Simulation summary

Task: estimate the r2SCAN+rVV10 result for tetragonal Y₂AsSe in No. 123.
Answer: cell volume per atom 24.0 A^3/atom

Q: What does r2SCAN+rVV10 give for tetragonal SrCo₂Ge₂ (strontium cobalt germanide) in No. 139?
A: The cell volume per atom is 17.6 A^3/atom.

Task: estimate the DFT-r2SCAN result for Ca15PdS16 in I4/mmm (no spin).
Answer: cell volume per atom 22.8 A^3/atom

Q: What does DFT-r2SCAN give for zinc-blende BiGa in No. 216?
A: The cell volume per atom is 32.1 A^3/atom.

Task: estimate the r2SCAN+rVV10 result for rhombohedral CuSr₂O₂I in No. 166.
Answer: cell volume per atom 23.6 A^3/atom

Q: What does DFT-r2SCAN give for tetragonal intermetallic Sc₂Au₂Sn in No. 127?
A: The cell volume per atom is 20.4 A^3/atom.

Q: What does DFT-r2SCAN give for tetragonal Ca₁₅CrS₁₆ (calcium chromium sulfide) in No. 139?
A: The cell volume per atom is 22.7 A^3/atom.

Task: estimate the DFT-r2SCAN result for cubic intermetallic ScAu₂Ga in No. 225.
Answer: cell volume per atom 17.7 A^3/atom

Task: estimate the r2SCAN+rVV10 result for orthorhombic intermetallic SrRhSn₂ in No. 63.
Answer: cell volume per atom 24.0 A^3/atom

Q: What does r2SCAN+rVV10 give for cubic La₃PbO (lanthanum lead oxide) in No. 221?
A: The cell volume per atom is 25.8 A^3/atom.

As measured, Cu (Fm-3m) has a volume of 11.81 Å³/atom (diffraction).
Task: estimate the DFT-r2SCAN result for Cu in Fm-3m.
Answer: cell volume per atom 11.4 A^3/atom

Q: What does r2SCAN+rVV10 give for Ba2AuO2Br in R-3m?
A: The cell volume per atom is 26.6 A^3/atom.

Task: estimate the r2SCAN+rVV10 result for cubic Ti₃SnB (titanium tin boride) in No. 221.
Answer: cell volume per atom 15.8 A^3/atom

Task: estimate the r2SCANh result for BiGa15N16 in P3m1.
Answer: cell volume per atom 11.8 A^3/atom